According to HSE06+D3, BiAlSe3 [R3m] has a calculated smallest direct gap of 1.490 eV.

At the optB88-vdW level, NiWTe [P3m1, No. 156] shows a lowest optical phonon at the zone centre (negative if imaginary) of 93.15 cm⁻¹.

According to PET-OMat-S (machine-learned potential), LiAu5Al [P4/mmm] (remark: without LO-TO splitting) has a highest zone-center phonon of 298 cm-1.

At the GGA-PBEsol level, Ti4SiC2As [P-6m2, No. 187] shows an elastic constant C33 of 302.8 GPa, an elastic constant C44 of 156.1 GPa, a Poisson's ratio (Hill average) of 0.267, a longitudinal speed of sound in a polycrystal of 7.729 km/s, a transverse speed of sound in a polycrystal of 4.355 km/s and an elastic Debye temperature of 617.2 K.

According to HSE, Mg3Hf3Ir3InGa2 [Imm2, No. 44] has a volume of 16.7 Å³/atom.

At the PET-OMat-S (machine-learned potential) level, ScRuGa [Imma] (remark: without LO-TO splitting) shows a highest zone-center phonon of 323 cm-1.

According to PET-MAD-S 1.6 (machine-learned potential), CuGa3P2Te2 [P-4m2] has a volume of 23.6 Å³/atom.

At the GGA-PBEsol level, RbHgScF6 [P312, No. 149] (-1.2% [11-20] uniaxial strain) shows a lowest optical phonon at the zone centre (negative if imaginary) of 46.62 cm⁻¹, a mean electronic relative permittivity of 2.261 and a long-wavelength refractive index (mean over directions) of 1.504.

According to LDA, cubic ZrN ((110) biaxial strain, ε = -0.8%) has a calculated band gap of 0.00 eV. When unstrained ZrN (Fm-3m) is measured, the band gap is 0 eV (a metal, no gap).

According to r²SCAN, KCuI2 [I-42d, No. 122] has a formation energy of -1.01 eV/atom.

According to LDA, Zr4In2BN [P-3m1] has a density of states within about 0.2 eV of the Fermi level of 0.431 states/eV per atom.

At the optPBE-vdW level, HfV2CN2 [I4mm, No. 107] shows a volume of 10.2 Å³/atom.

At the GGA-PBEsol level, Ti4CN3 [P-3m1] shows an elastic constant C33 of 633.5 GPa, an elastic constant C44 of 107.2 GPa, a Poisson's ratio (Hill average) of 0.261, a longitudinal speed of sound in a polycrystal of 9.624 km/s, a transverse speed of sound in a polycrystal of 5.477 km/s and an elastic Debye temperature of 856.8 K.

According to r²SCAN, KTiF2Br2 [P4/mmm, No. 123] (remark: doubtful: the run may have ended in a false, metastable or unconverged electronic or spin state) has a density of states within about 0.4 eV of the Fermi level of 0.374 states/eV per atom and a highest zone-centre vibration of the computed cell of 526.6 cm⁻¹.

According to HLE17, LiNbO3-type ZnTiO3 [R3c] (+1.5% biaxial strain in the (0001) plane) has a calculated band gap of 3.03 eV. As measured, unstrained ZnTiO3 (R-3) has a band gap of 3.1 eV.

According to MACE-MPA-0 (machine-learned potential), Zr2TaC2N [I4/mmm, No. 139] has a formation energy of -0.99 eV/atom.

At the GGA-PBEsol level, RuAuZn2 [Fm-3m] (on the lattice of RuCuZn2) shows an electron-phonon coupling constant λ of 0.078 and an electrons' mean free path at 300 K of 35.40 nm.

At the rVV10 level, TiSnPtS6 [R3, No. 146] (remark: doubtful: the cell is unstable against strain in DFT) shows an elastic constant C11 of -58.72 GPa, an elastic constant C12 of 209.0 GPa, an elastic constant C13 of 18.59 GPa, an elastic constant C33 of 33.20 GPa and an elastic constant C44 of 5.90 GPa.

At the PET-OMat-S (machine-learned potential) level, ZnO [P3m1, No. 156] shows a volume of 12.4 Å³/atom. Measurements on ZnO (P63mc) find a volume of 11.90 Å³/atom (293 K, diffraction).

According to PET-OMAD-S+D3(BJ) (machine-learned potential), GaBrI2 [Cm, No. 8] (with the lattice vectors of AlBrI2) (remark: without LO-TO splitting) has a highest zone-center phonon of 291 cm-1.

At the rVV10 level, Rh3Al5 [Fmm2, No. 42] shows a density of states within about 0.2 eV of the Fermi level of 0.410 states/eV per atom.

According to PBE0, Cd3ZnS3Te [P3m1] (-3% biaxial strain in the (0001) plane) has a calculated smallest direct gap of 1.040 eV.

According to r²SCAN, CaAlSi [Cmcm, No. 63] has an electron-phonon coupling constant λ of 0.414 and an electrons' mean free path at 300 K of 7.323 nm.

According to PET-OMat-S (machine-learned potential), Rb2MnCl4Br2 [I4/mmm] has a formation energy of -1.52 eV/atom.